We ran PBE on clinopyroxene magnesium metagermanate and found that its volume per atom is 11.4 Å3/atom. Experimentally, MgGeO3 (C2/c) has a volume of 10.88 Å³/atom (293 K, diffraction).

When half-Heusler LuAuSn is calculated with PBEsol, the formation enthalpy is -0.84 eV/atom.

We ran r2SCAN on a nanosheet of tin(II) oxide and found that its cell length a is 3.777 Å, its average nearest-neighbor distance ⟨d_NN⟩ is 2.225 Å and its height difference Δz between the highest and lowest atoms is 2.354 Å.

We ran PET-OMat-S (machine-learned potential) on tetragonal BaFe2As2 in I4/mmm (-0.8% uniaxial strain along [001]) and found that its volume per atom is 20.1 Å3/atom. As measured, unstrained BaFe2As2 (I4/mmm) has a volume of 20.43 Å³/atom (293 K, diffraction).

We ran PET-OMAD-S (machine-learned potential) on Ga4P3Sb in R3m and found that its formation enthalpy is -0.28 eV/atom.

We ran PBE+U on Ni2Sb3O7 in Cmc21 and found that its formation enthalpy is -1.43 eV/atom.

When InAlAsSb in R3m ((0001) biaxial strain, ε = -2.4%) is calculated with PBE0, the calculated band-gap energy is 1.20 eV.

We ran PBEsol on CuAsTe2 in R-3m (remark: without LO-TO splitting) and found that its highest-frequency Γ mode without LO–TO splitting is 172 1/cm.

We ran HSE06@PBE on Al4TeSe2S in P3m1 and found that its calculated minimum direct energy gap is 1.982 eV.

We ran PBE on Y5CoSb3 in P63/mcm and found that its maximum site-projected spin moment is 0.330 Bohr magnetons.

When Na4HgP2 in R-3m is calculated with WC, the formation enthalpy is -0.38 eV/atom.

When Sc2AlGaO6 in Cm ((010) biaxial strain, ε = -2.4%) is calculated with rSCAN (remark: doubtful), the hole effective mass (harmonic mean over directions) is 1.601 m_0.

We ran PBE0 on Al4AsSb3 in R3m (+1% biaxial strain in the (0001) plane) and found that its calculated band-gap energy is 1.71 eV.

When MnFeSe2 in P-3m1 (uniaxial ε_[0001] = -2.4%, ε_⊥ = 0) is calculated with optB88-vdW, the net magnetic moment μ is 1.23 μB per atom.

We ran RPBE on Sr2TiCrO6 in P4/mmm and found that its net magnetic moment μ is 0.20 μB per atom.

We ran AM05 on Nb2TiTaO8 in Pmmm (remark: doubtful: it includes the strain energy of another functional's geometry) and found that its formation enthalpy is -2.64 eV/atom.

We ran PBEsol on CuMgSe2 in R3m and found that its volume per atom is 22.8 Å3/atom.

When Sr2AlBiO6 in Fm-3m (cell parameters taken from Sr2AlTaO6) is calculated with PBE, the min. optical phonon freq. at Γ (imag. as negative) is -171.2 1/cm.

When SrCaZr2O6 in Cmmm is calculated with PBE, the formation enthalpy is -3.26 eV/atom.

When PdNiSi in P3m1 (+1.5% [1-100] uniaxial strain) is calculated with SevenNet-l3i5 (machine-learned potential), the volume per atom is 13.2 Å3/atom.

When TiW in P21/m is calculated with rev-vdW-DF2, the min. optical phonon freq. at Γ (imag. as negative) is 128.4 1/cm.

When HfZrN2 in P-6m2 is calculated with PBE, the electronic density of states near the Fermi level (within about 0.2 eV) is 0.270 states/eV per atom.

When TiTaCN in R3m is calculated with r2SCAN, the cell length a is 3.085 Å, the lattice parameter c is 15.20 Å, the density is 10.13 g cm⁻³ and the average nearest-neighbor distance ⟨d_NN⟩ is 2.164 Å.

When CoCu in Pm-3m (cell parameters taken from CoPd) is calculated with PBEsol, the average nearest-neighbor distance ⟨d_NN⟩ is 2.555 Å and the average distance from the Cu site to its 8 nearest neighbors is 2.555 Å.

We ran PBE on Li2Pb in Fd-3m (cell parameters taken from Ga2Pb) (remark: without LO-TO splitting) and found that its highest-frequency Γ mode without LO–TO splitting is 396 1/cm.

When pre-perovskite lead(II) titanate ((001) biaxial strain, ε = -3%) is calculated with PBE, the volume per atom is 14.6 Å3/atom. In the lab, unstrained PbTiO3 (I4/m) shows a volume of 14.65 Å³/atom (293 K, diffraction).

When PbCaZr2O6 in P4/mmm is calculated with optB88-vdW, the calculated minimum direct energy gap is 2.869 eV.

When HfNbN2 in P4/mmm is calculated with LDA (remark: doubtful: it includes the strain energy of another functional's geometry), the formation enthalpy is -1.75 eV/atom.

When ZrRuC in P-62m (-1.2% biaxial strain in the (11-20) plane) is calculated with PET-OMat-S (machine-learned potential), the volume per atom is 12.6 Å3/atom.

When a nanosheet of germanium(II) selenide is calculated with PBEsol, the electron affinity is 3.42 eV.

We ran LDA on HfZrCl8 in P2 (remark: doubtful) and found that its hole effective mass (harmonic mean over directions) is 1.861 m_0.

When goethite (HFeO2) (+1.5% biaxial strain in (001), no Poisson relaxation) is calculated with PBE (remark: not the ground state), the net magnetic moment μ is 1.15 μB per atom.